## InPdNi2 (P4/mmm)
OFR2 results
formation energy per atom: -0.17 eV per atom

## Ti5NbC6 (P-3m1)
r2SCAN results
remark: without LO-TO splitting
maximum zone-center phonon frequency (no LO-TO splitting): 734 cm^-1

## GaHgAg2F6 (C2/m)
PET-MAD-S 1.6 (machine-learned potential) results
formation energy per atom: -1.87 eV per atom

## Ga5B3P8 (R3m)
PET-MAD-S 1.6 (machine-learned potential) results
formation energy per atom: -0.28 eV per atom

## AlTlS2 (I4/mcm)
PBEsol results
formation energy per atom: -0.82 eV per atom

## Ca3YAl8 (P3m1)
AM05 results
density of states within about 0.4 eV of the Fermi energy: 0.526 states/eV per atom

## Pb3Mg2 (R-3m)
LDA results
calculated band-gap energy: 0.00 eV

## NiIrScMg (F-43m)
RPA@r²SCAN results
formation energy per atom: -0.58 eV per atom

## In2CuAuO4 (P-6m2), 4 GPa
HISS results
minimum optical phonon frequency ω_min at the Γ point (imaginary modes negative): 35.01 cm^-1

## Cs2ZrCl6 (caesium zirconium chloride) (P-3m1)
PET-OMAD-S (machine-learned potential) results
V/N: 30.1 Å3/atom
measured: Cs2ZrCl6 (Fm-3m): volume 31.31 Å³/atom (diffraction)

## Zn2GeSiP4 (I-42m)
HISS+SOC results
calculated band-gap energy: 1.52 eV

## ScAlN2 (P-4m2), at 1.5 GPa
PBEsol results
minimum optical phonon frequency ω_min at the Γ point (imaginary modes negative): 268.3 cm^-1
Tr(κ_L)/3 at 300 K: 84.79 W/mK
κ_lat ⊥ c at 300 K: 98.97 W/mK
lattice thermal conductivity parallel to c (300 K): 56.42 W/mK
isotopically pure lattice thermal conductivity κ_pure at 300 K, averaged over x, y and z: 84.85 W/mK

## InNaGeO4 (I-4)
MACE-MPA-0 (machine-learned potential) results
arithmetic mean of the Voigt and Reuss shear moduli: 19.76 GPa
VRH-averaged elastic modulus E: 52.14 GPa
C11: 79.77 GPa
C12: 32.39 GPa
C13: 39.34 GPa
C33: 55.57 GPa

## VBa2O4 (I4/mmm), (100)-plane biaxial strain: +3%, cell clamped out of plane
optB86b-vdW+U results
largest atomic spin magnetic moment: 0.992 Bohr magnetons

## AlVO4 (aluminium orthovanadate) (C2/m)
r2SCAN results
remark: without LO-TO splitting
maximum zone-center phonon frequency (no LO-TO splitting): 1008 cm^-1

## NiMg (R-3m)
PBEsol+SOC results
calculated band-gap energy: 0.00 eV